DFT results

crystal, symmetry, case, theory, remark, result, expt.
Li3PSe4, "P-43m, cubic", -, LDA, -, wavenumber of the lowest-lying optical phonon at the Brillouin zone centre (negative if imaginary) 47.25 cm-1; mean electronic dielectric constant ε_∞ 3.427; directionally averaged long-wavelength refractive index 1.851; birefringence n_∥ − n_⊥ relative to the optic axis 0.000, -
chalcopyrite BeGeN2, -, "biaxial ε_∥ = +0.8%, (100) plane", TM, doubtful: the cell isn't fully relaxed, mean atomic volume 9.3 Å³/atom, -
LaYS3, "Cmcm, orthorhombic", -, PBEsol, -, formation energy from the elements -2.21 eV/atom, -
Ca2AgCd, Fm-3m, -, PBEsol, without LO-TO splitting, highest Γ-point phonon frequency 190 cm-1, -
Mg2SeCl2, "P-3m1, trigonal", -, rev-vdW-DF2, doubtful, conduction-band effective mass 0.29 m_e, -
La2CdCu, "P4/mmm, tetragonal", -, r2SCAN, -, DOS within ~0.2 eV of E_F 0.914 states/eV per atom; average electron speed at the Fermi level 3.634 10⁵ m/s; ħω_p (directional average) 4.046 eV; Drude plasma frequency for light polarized in the basal plane 4.072 eV; Drude plasma energy ħω_p along the c axis 3.992 eV; ρ × λ (directional average) 14.71 10⁻¹⁶ Ω m², -
MgYSn2, "P4/mmm, tetragonal", [001]–[110] shear strain: +1.5%, PET-OMat-S (machine-learned potential), -, wavenumber of the lowest-lying optical phonon at the Brillouin zone centre (negative if imaginary) 81.16 cm-1, -
Sr3NF3, "Pm-3m, cubic", -, PBEsol, doubtful, static ε_r 15.1, -
Ba3Hf2TiO9, "P-3m1, trigonal", -, PBEsol, -, conduction-band effective mass 0.65 m_e, -
Hf2S3Se, "Pm, monoclinic", -, r2SCAN+rVV10, -, mean atomic volume 23.1 Å³/atom, -
Cd3Mg2Se2Te3, "R3m, rhombohedral", -, PBEsol, without LO-TO splitting, highest Γ-point phonon frequency 302 cm-1, -
MgS, "P6_3mc, hexagonal", -, HSE06, -, computed electronic band gap 4.53 eV, -
CsRb3Ni2O4, "Amm2, orthorhombic", -, HSE06, -, theoretical density 3.915 g/cc; avg. NN distance r_NN 2.178 Å; a-axis lattice constant 6.025 Å; lattice parameter b 6.036 Å; unit-cell edge length c 13.31 Å; average distance from Cs to its 5 nearest neighbors 3.021 Å, -
Ca4N2ClI, "R-3m, rhombohedral", -, LDA, -, formation energy from the elements -1.73 eV/atom, -
K2TiH5, "P4/mmm, tetragonal", -, mBEEF, -, DOS within ~0.4 eV of E_F 0.345 states/eV per atom; largest local magnetic moment (spin contribution) 0.779 μ_B, -
2H-ScCuO2, -, uniaxially strained by -2% along [0001], r2SCAN, -, mean strain normal to the load axis 0.754 %, -
CoFe8, "I4/mmm, tetragonal", -, PBEsol, -, formation energy from the elements 0.06 eV/atom, -
rhombohedral KNbO3, "R3m, rhombohedral", -, PBEsol, -, wavenumber of the lowest-lying optical phonon at the Brillouin zone centre (negative if imaginary) 176.8 cm-1; mean electronic dielectric constant ε_∞ 5.521; directionally averaged long-wavelength refractive index 2.350; birefringence n_∥ − n_⊥ relative to the optic axis -0.091, "KNbO3 (Amm2): electronic permittivity 4.69, refractive index 2.3, size of the birefringence 0.1478 (single crystal)"
TiTe2, "P6_3mc, hexagonal", -, HSE06+D3(BJ), without LO-TO splitting, highest Γ-point phonon frequency 317 cm-1, -
KCsMg2P2, "P4mm, tetragonal", -, r2SCAN, without LO-TO splitting, highest Γ-point phonon frequency 344 cm-1, -
RbNaPdC2, P3m1, -, HSE06, -, computed direct band gap 2.065 eV, -
HfNbTi2C4, P2/m, -, r2SCAN, -, DOS within ~0.2 eV of E_F 0.221 states/eV per atom, -
K7TaO6, R3, -, MACE-MPA-0+D3(BJ) (machine-learned potential), -, mean atomic volume 18.0 Å³/atom, -
In2SbAs, "P-4m2, tetragonal", -, PBEsol, -, mean atomic volume 31.3 Å³/atom, -
ZnY2ScN, "P4/mmm, tetragonal", -, PBEsol, -, mean atomic volume 19.5 Å³/atom, -
CaCoMnGe2, "I-4m2, tetragonal", -, r2SCAN, doubtful; without LO-TO splitting, highest Γ-point phonon frequency 283 cm-1, -
rock-salt TaC, "Fm-3m, cubic", "biaxially strained by +1.6% in the (110) plane, cell otherwise fixed", r2SCAN, doubtful, bulk resistivity at room temperature 25.9 μΩ cm, "unstrained TaC (Fm-3m): resistivity 25 μΩ cm (295 K, handbook value)"
zinc-blende BP, F-43m, -, HSE06, -, computed electronic band gap 1.98 eV, "band gap 2.1 eV (zincblende, 300 K)"
Ge3C, "P-4m2, tetragonal", -, HSE06, doubtful: it includes the strain energy of another functional's geometry, formation energy from the elements 0.56 eV/atom, -
Tl2Ga2S3Te, P3m1, at 0.5 GPa, rVV10, without LO-TO splitting, highest Γ-point phonon frequency 255 cm-1, -
Be2CuAlTe4, "I-42m, tetragonal", at 3 GPa, r2SCAN, -, mean atomic volume 23.9 Å³/atom, -
NbMo3, "P4/mmm, tetragonal", -, LAK, -, DOS within ~0.4 eV of E_F 0.487 states/eV per atom, -